Computed values

Crystal, Symmetry, Method, Remark, Volume [Å³/atom], measured
Ag3Hg2In3Se8, P-4, hybrid DFT (HSE06), -, 28.6, -
La2CoIr5Rh4, Immm, DFT (PBEsol), -, 16.8, -
OsFeP2, Pmc21, SevenNet-0 (machine-learned potential), doubtful: it relaxed to a cell whose proportions differ from the given one's by over 8%, 12.5, -
Nb2NiAl3, P63/mmc, PET-OMat-S (machine-learned potential), -, 15.0, -
SrMgCl4, Cmmm, SevenNet-0 (machine-learned potential), -, 28.1, -
PdRhAg, P2/m, hybrid DFT (HSE06), -, 15.3, -
CsRbCa2Bi2, P4mm, DFT-LDA, -, 40.6, -
K2MnI5Cl, I4mm, PET-OMat-S (machine-learned potential), -, 38.8, -
Zn2CdIn3P3Se3, Cm, DFT (PBEsol), -, 24.9, -
ZrTi6SnSi3, R3m, DFT (PBEsol), -, 16.3, -
SbSe2, P-1, r2SCAN+D3(BJ), -, 28.2, -
Sc4SnGeN, Cmcm, DFT (r2SCAN), -, 19.4, -
La2Ni2Zn, C2/m, hybrid DFT (HSE06), -, 20.6, -
CaCoSi, P4/nmm, PET-OMat-S (machine-learned potential), -, 19.7, -
MgB2S4, I4/m, DFT (r2SCAN), -, 17.5, -
In6NSb3As2, Cm, DFT (PBEsol), -, 28.4, -
Y5AgSe3S, Cm, DFT (r2SCAN), -, 23.9, -
Na2C2PN, Pmm2, PET-OMat-S (machine-learned potential), -, 20.1, -
NaBH3, P-1, DFT (r2SCAN), -, 9.4, -
Mg3CdZn2Te3S3, Pm, DFT (PBEsol), -, 26.3, -
LuNbO4, C2/m, DFT (r2SCAN), -, 14.8, -
Al2WO6, P-31m, PET-OMAD-S (machine-learned potential), -, 9.3, -
CdHg5Se6, P31m, DFT (r2SCAN), -, 29.6, -
CrP4, C2/c, DFT (PBEsol), -, 14.5, -
Sc3Se2S, Immm, r2SCAN+SOC, -, 19.5, -
Zr4TaN4, I4/m, DFT (PBEsol), -, 12.7, -
Po6Bi4As2Se3, C2/m, rev-vdW-DF2, -, 32.5, -
Ba3SrCu2O6, C2, DFT (r2SCAN), -, 16.5, -
ZnTa2O6, C2/m, PET-OMat-S (machine-learned potential), -, 12.7, ZnTa2O6 (Pbcn): volume 11.32 Å³/atom (diffraction)
Zn3HgGe2Te8, C2, PET-OMAD-S (machine-learned potential), -, 29.7, -
La12PdAuIn4, P-62m, HISS, -, 32.8, -
Ba4Mg4Ag4Al3Ga, R3m, PET-OMAD-S (machine-learned potential), -, 28.3, -